Within hybrid DFT (HSE06), monoclinic Mo₂WSTe₄Se (Cm) is found to have a theoretical energy band gap of 1.34 eV. Within hybrid DFT (HSE06), a trigonal CoIrLaO₆(112̄0) slab (P312) (5.0 Å thick film) is found to have a theoretical energy band gap of 2.49 eV. orthorhombic Bi₂CdCa₂ (Cmc2₁) was studied in vdW-DF2, where its theoretical energy band gap equals 0.00 eV. Ga4Al2PSb5 (R3) was studied in TASK, where its theoretical energy band gap equals 0.73 eV. Within HISS, a hexagonal Co₃Ti₂Si(101̄0) slab (P6₃/mmc) (12.4 Å thick film) is found to have a theoretical energy band gap of 0.00 eV. Within hybrid DFT (HSE06), tetragonal MoNb₄ (I4/m) is found to have a theoretical energy band gap of 0.00 eV. Mg3ZrAu2 (Pmc21) was studied in hybrid DFT (HSE06), where its theoretical energy band gap equals 0.00 eV. orthorhombic Al₆CoRh₂Ru₃ (Immm) was studied in hybrid DFT (HSE06), where its theoretical energy band gap equals 0.00 eV. Within hybrid DFT (HSE06), a trigonal BiHgAs(112̄0) slab (P3m1) (10.2 Å thick film) is found to have a theoretical energy band gap of 0.76 eV. monoclinic Y₆SbTe₃S₂ (C2/m) was studied in hybrid DFT (HSE06), where its theoretical energy band gap equals 0.00 eV. tetragonal NiPdFe (I4mm) was studied in hybrid DFT (HSE06), where its theoretical energy band gap equals 0.00 eV. NdScO3 (Pnma) was studied in HISS, where its theoretical energy band gap equals 6.67 eV. When NdScO3 (Pnma) is measured, the band gap is 5.52 eV (film, ellipsometry). Within DFT-PBEsol, a (110) thin film of AlIr₂W (~10 Å thick, outermost Al replaced by Ni) is found to have a theoretical energy band gap of 0.00 eV. Within hybrid DFT (HSE06), a tetragonal TiCdNa₂O₄(100) slab (I4̄) (5.1 Å thick film) is found to have a theoretical energy band gap of 3.68 eV. A (112̄0) thin film of ZnCuPt₂Sc₄ (t_film ≈ 9 Å, surface ∥ parent {110}_cubic) was studied in HSE12s, where its theoretical energy band gap equals 0.00 eV. Within hybrid DFT (HSE06), tetragonal NbTaTl₄Rb₂Se₈ (P4̄2m) is found to have a theoretical energy band gap of 2.82 eV. Within HISS, KO (Cmce) is found to have a theoretical energy band gap of 4.85 eV. Within hybrid DFT (HSE06), a two-dimensional structure of triclinic In₂SiS₃ (P1̄) (3L) (remark: doubtful: the k-points may have missed a band edge, or a crossing of bands) is found to have a theoretical energy band gap of 2.39 eV. Within HISS, a two-dimensional structure of monoclinic Sn₃GeSSe₇ (Cm) (2L) is found to have a theoretical energy band gap of 1.33 eV. Within SCAN+rVV10, LiTiIrSn (F-43m) is found to have a theoretical energy band gap of 1.24 eV. Within DFT-PBEsol, the (010) surface of Y2BiSbO8 (Cmmm) (7.2 Å film) is found to have a theoretical energy band gap of 0.79 eV. a tetragonal MnCu₂SiS₄(100) slab (I4̄2m) (7.9 Å thick film) was studied in HISS, where its theoretical energy band gap equals 0.25 eV. Within DFT-PBEsol, the (10-10) surface of LaPt2PdSi2 (P-3m1) (10.9 Å film) is found to have a theoretical energy band gap of 0.00 eV. Within HISS, a rhombohedral Ge₅Si₄C(112̄0) slab (R3m) (3.8 Å thick film) is found to have a theoretical energy band gap of 0.45 eV. an orthorhombic CuY₂Te(001) slab (Cmcm) (8.7 Å thick film) was studied in hybrid DFT (HSE06), where its theoretical energy band gap equals 0.00 eV. Within hybrid DFT (HSE06), a (100) thin film of Co₄TiGe₆ (thickness ≈ 9 Å, indices referred to the ordered cell, Pd substituted for the outermost Co) is found to have a theoretical energy band gap of 0.00 eV. Within DFT (LDA), tetragonal Co₂La₂GeSi (P4mm) is found to have a theoretical energy band gap of 0.00 eV. orthorhombic AlGa₂Ni (Cmcm) was studied in DFT-PBEsol, where its theoretical energy band gap equals 0.00 eV. Within hybrid DFT (HSE06), a (100) thin film of BiHfMg (film thickness ca. 11 Å, Miller indices {110} in the underlying tetragonal lattice, Hg substitution at the outermost Mg positions) is found to have a theoretical energy band gap of 0.00 eV. a tetragonal Cu₅YLa₄(110) slab (P4/mmm) (7.5 Å thick film) was studied in hybrid DFT (HSE06), where its theoretical energy band gap equals 0.00 eV. Within r2SCAN+rVV10, monoclinic SnTl₂F₂Br₂Cl₂ (C2/m) is found to have a theoretical energy band gap of 2.83 eV. orthorhombic Ir₄SiGe (Pmn2₁) was studied in DFT (LDA), where its theoretical energy band gap equals 0.00 eV.